Simulation summary

- monoclinic tricalcium tungstate (#14): revTPSS lattice parameter a 5.535 angstrom, lattice parameter b 5.832 angstrom, lattice parameter c 9.715 angstrom, β angle 124.49 °; vs lab value: a = 5.546, b = 5.809 Å (powder X-ray diffraction, on the paper's own axes)